Q: What does r2SCAN with independent particles and HSE06's gap give for orthorhombic Ca2Si [Pnma]?
A: The difference in optical absorption threshold between polarizations is 0.49 eV, the electronic contribution to the relative permittivity at the independent-particle level is 12.82, the photovoltaic efficiency limit for an absorber thickness of 500 nm is 10.8 % and the α at λ = 589 nm is 54.79 per μm.

Task: estimate the r2SCAN meta-GGA result for PdP4 [P21/c, #14].
Answer: ΔHf -0.25 eV atom⁻¹

Q: What does r2SCAN meta-GGA give for Sc4BS3 [Cmmm]?
A: The density ρ is 3.46 g/cm^3, the energy above the convex hull of competing phases is 21 meV/atom and the total density of states (TDOS) at EF is 0.23 per eV per atom.

Task: estimate the r2SCAN+U result for RbNiAsO4 [R-3, #148].
Answer: ΔHf -1.67 eV atom⁻¹

Task: estimate the r2SCAN+rVV10 result for NdPdI [P-3m1, #164] (remark: 4f moments left out).
Answer: magnetic moment per atom 0.00 μB per atom

Task: estimate the r2SCAN meta-GGA result for the (100) surface of CuAl5S8 [P-42m].
Answer: specific surface energy 0.43 J/m2

Q: What does r2SCAN+U give for zircon-type terbium chromate(V)?
A: The density ρ is 5.73 g/cm^3 and the energy above the convex hull of competing phases is -13 meV/atom.

Q: What does r2SCAN meta-GGA give for the (10-2) surface of BaWN3 [P21/c]?
A: The specific surface energy is 0.65 J/m2.

Task: estimate the Boltzmann equation in r2SCAN result for CuHg2BSe4 [I-42m, #121] (temperature: 300).
Answer: mean phonon Γ/ω (r2SCAN, 300 K) 8.6 %

Q: What does the Boltzmann equation for a metal (r2SCAN, scaled by Ziman's formula, with PBEsol's spin-orbit correction) give for NbPtSi [Pnma]?
A: The phonon contribution to the resistivity at 77 K from Ziman's formula with the r2SCAN functional and any spin-orbit coupling (SOC) correction is 22.79 μΩ-cm.

Task: estimate the HSE06 hybrid DFT result for ordered In0.5Al0.5Se [I4/mcm, #140].
Answer: ΔHf -0.81 eV atom⁻¹

Task: estimate the r2SCAN meta-GGA result for double perovskite Ca2FeOsO6.
Answer: cell volume per atom 11.3 Å³/atom

Task: estimate the r2SCAN meta-GGA result for the (100) surface of HgIn4Te3 [C2/m].
Answer: IP 4.81 eV

Q: What does r2SCANh give for GaAl2As3 [Cc, #9] (remark: without LO-TO splitting)?
A: The highest Γ-point phonon frequency is 369 cm^-1.

Task: estimate the r2SCAN meta-GGA result for YNi2Ga5 [Immm, #71].
Answer: maximum zone-center phonon frequency without the nonanalytic correction 315 cm^-1, minimum optical vibrational frequency 54 cm^-1 and frequency of Y vibrating in phase with its periodic images 97.8 cm^-1

Q: What does r2SCAN meta-GGA give for Nb5Bi [P42/mmc, #131]?
A: The compression modulus is 166 GPa.

Q: What does r2SCAN meta-GGA give for calcium (Ca) [Im-3m, #229]?
A: The ΔHf is 0.02 eV atom⁻¹.

Q: What does a calculation of effective masses (r2SCAN on HSE06's structure, without spin-orbit coupling) give for CdGaAlSe4 [I-4, #82]?
A: The electron DOS mass is 0.19 mₑ, the m*_DOS,h is 3.77 mₑ, the direction-averaged hole mass is 1.35 mₑ, the smallest vertical gap to the next band up among states near the conduction band edge is 1.43 eV, the m*e along the lightest axis is 0.17 mₑ and the effective electron mass mn* in the direction of largest mass is 0.27 mₑ.

Q: What does r2SCAN+U give for scandium chromite (ScCrO3) [Pnma, #62]?
A: The lowest optical phonon frequency ω_opt(Γ) is 98 cm^-1.

Task: estimate the r2SCAN+rVV10 result for SrCu2GeSe4 [Ama2, #40].
Answer: magnetic moment per atom 0.00 μB per atom

Q: What does r2SCAN, for the best-conducting or the mean polarisation give for BaAu3Sn4 [P4/mmm, #123]?
A: The lowest plasmon energy (best-conducting or mean polarization) is 11.70 eV.

Q: What does r2SCAN meta-GGA give for RuIrO4 [Cmmm, #65]?
A: The cell volume per atom is 10.5 Å³/atom.

Q: What does PBE0 give for InAsO3 [R3m, #160] (remark: without LO-TO splitting)?
A: The highest Γ-point phonon frequency is 776 cm^-1.

Q: What does r2SCAN meta-GGA give for SrAuAs [P63/mmc, #194]?
A: The current spin polarization (I_maj − I_min)/(I_maj + I_min) is 0.00 %, the min. plasma freq. over all directions is 0.43 eV, the plasma frequency maximized over polarization directions is 1.50 eV, the resistivity–mean free path product is 236.9 10⁻¹⁶ Ω m², the product of bulk resistivity and mean free path along the most favourable axis is 169.8 10⁻¹⁶ Ω m² and the rms group velocity of electrons at the Fermi energy is 6.94 10⁵ m/s.

Task: estimate the HSE06 hybrid DFT result for In7Te10 [R32, #155].
Answer: computed Eg (direct) 1.74 eV and computed band gap with SOC 1.59 eV

Q: What does linear response in r2SCAN give for Pt2Ge [I4/mmm, #139]?
A: The electron-phonon coupling strength is 0.27.

Q: What does r2SCAN meta-GGA give for K2In2SnO6 [C2/m, #12]?
A: The ΔHf is -1.86 eV atom⁻¹.

Task: estimate the G0W0@r2SCAN result for Ca3Pd [Pnma].
Answer: excited-electron lifetime at 2 eV from one-shot GW 3.6 fs, hot-electron inelastic mean free path at 2 eV calculated with G0W0 0.6 nm, hot-electron inelastic mean free path at 5 eV calculated with G0W0 0.1 nm, G0W0 hole lifetime at 2 eV 3.0 fs and inelastic scattering length of holes at 2 eV in the G0W0 approximation 1.1 nm

Q: What does optB86b-vdW give for CdI2-type titanium ditelluride?
A: The cell volume per atom is 26.5 Å³/atom.
When it is measured, the volume is 26.76 Å³/atom (diffraction).

Q: What does r2SCAN, for the best-conducting or the mean polarisation give for Ti2AlC MAX phase [P63/mmc] (remark: above a zero of ε1 at 1.64 eV that is too damped to count)?
A: The lowest plasmon energy (best-conducting or mean polarization) is 16.83 eV.

Q: What does r2SCAN meta-GGA give for ZnFeGaO4 [Imma, #74]?
A: The computed Eg (direct) is 1.42 eV.

Task: estimate the r2SCAN meta-GGA result for Ta7W5 [Cmmm, #65].
Answer: magnetic moment per atom 0.00 μB per atom